DFT results

According to DFT (r2SCAN), tetragonal NaGaO₂ (110) (I-42d) (film thickness 7.3 Å) has a surface formation energy of 1.3 J/m². According to DFT (r2SCAN), orthorhombic CsLi₂Sb (100) (Pmmn) (film thickness 9.5 Å) has a surface formation energy of 0.4 J/m². According to DFT (r2SCAN), hexagonal CaYPd₆ (P-6m2) has a DOS within ~0.4 eV of EF of 0.668 states/eV per atom. According to hybrid DFT (HSE06), monoclinic ordered In₀.₆Al₀.₄P (010) (C2/m) (film thickness 3.7 Å) has a theoretical energy band gap of 0.7 eV. Measurements on In0.6Al0.4P (alloy, P63mc) find a band gap of 2.23 eV (nanostructure, 300 K, photoluminescence). At the PET-MAD-S 1.6 (machine-learned potential) level, BeHg4Te5 (Cm) (remark: without LO-TO splitting) shows a top zone-centre optical mode of 421 1/cm. At the PET-OMat-S (machine-learned potential) level, a sulfur-on-selenium substitution (S_{Se}) (site 1 of 2) in monoclinic ordered AgGaSe₁.₅Te₀.₅ (C2) (substitution level 1/12) shows a ΔE_sub of -0.1 eV. According to N12, a neutral silver antisite on the tungsten site (Ag_{W}) (4-fold site) in monoclinic YAgW₂O₈ (C2/m) (24 atoms per supercell, pure elements as reference) (remark: doubtful: it includes the strain energy of another functional's geometry) has a defect formation energy of 12.3 eV. At the hybrid DFT (HSE06) level, a neutral Cd vacancy (site 1 of 2) in MgCd2Zn5O8 (Pm) (32-atom cell, from the pure elements) (remark: doubtful: it includes the strain energy of another functional's geometry) shows a defect formation energy of 5.1 eV. According to hybrid DFT (HSE06), tetragonal TaIrNiZn (100) (I-4m2) (film thickness 3.9 Å) has a theoretical energy band gap of 0.0 eV. According to DFT (r2SCAN), cubic TiCu₂Ga (110) (Fm-3m) (film thickness 8.4 Å) has a theoretical energy band gap of 0.0 eV. At the DFT (r2SCAN) level, a neutral indium antisite on the palladium site (In_{Pd}) (next to 6 Au, 2 In and 4 Pd) in orthorhombic Pd₆Au₅In (Immm) (36 atoms per supercell, pure elements as reference) shows a defect formation energy of -0.4 eV. At the DFT (r2SCAN) level, Li substituting for Pt in 1T-PtSe2 (P-3m1) (1 in 9) shows a DOS within ~0.4 eV of EF of 0.287 states/eV per atom. At the DFT (r2SCAN) level, orthorhombic Ca₃Mg₂In₂ (Immm) shows a V/N of 29 Å³ per atom. According to DFT (r2SCAN), rhombohedral TiZn₆ (R-3m) has a DOS within ~0.4 eV of EF of 0.416 states/eV per atom. According to r2SCAN+D3(BJ)-ATM, trigonal ordered Cs₀.₅Rb₀.₅ZnP (11-20) (P-3m1) (film thickness 4.1 Å) has a VBM depth below vacuum of 3.0 eV. At the DFT (PBEsol) level, tetragonal Pd₃CuIn₂ (110) (P4/mmm) (film thickness 9.2 Å) shows a surface formation energy of 1.1 J/m².